Task: estimate the DFT-r2SCAN result for Ga2Cu2ZrY (space group No. 187) (remark: without LO-TO splitting).
Answer: top zone-centre optical mode 233 cm-1

Task: estimate the PET-OMat-S (machine-learned potential) result for SnPb2CaTe4 (space group No. 10) (+2.4% uniaxial strain along [001], other dimensions held) (remark: without LO-TO splitting).
Answer: top zone-centre optical mode 153 cm-1

Q: What does PET-OMAD-S (machine-learned potential) give for In5As2Sb3 (space group No. 160) (+1.5% biaxial strain in the (11-20) plane) (remark: without LO-TO splitting)?
A: The top zone-centre optical mode is 201 cm-1.

Q: What does DFT-PBEsol give for GaIn2Sc3N6 (space group No. 156) (+3.38% shear strain between [1-100] and [0001]) (remark: without LO-TO splitting)?
A: The top zone-centre optical mode is 663 cm-1.

Q: What does PET-OMAD-S (machine-learned potential) give for Al4P2AsSb (space group R3m) (remark: without LO-TO splitting)?
A: The top zone-centre optical mode is 430 cm-1.

Q: What does DFT-PBEsol give for Pt4Si3Ge (space group No. 6) (-1% uniaxial strain along [001]) (remark: without LO-TO splitting)?
A: The top zone-centre optical mode is 400 cm-1.

Q: What does r2SCAN+rVV10 give for GeSb2Te4 (space group No. 160) (remark: without LO-TO splitting)?
A: The top zone-centre optical mode is 186 cm-1.
In the lab, GeSb2Te4 (alloy, R-3m) shows a highest zone-centre phonon of 172.5 cm⁻¹ (film, Raman scattering at 633 nm).

Task: estimate the DFT-HSE06 result for Cd4SeTe3 (space group No. 6) (-1.5% biaxial strain in the (001) plane) (remark: without LO-TO splitting).
Answer: top zone-centre optical mode 175 cm-1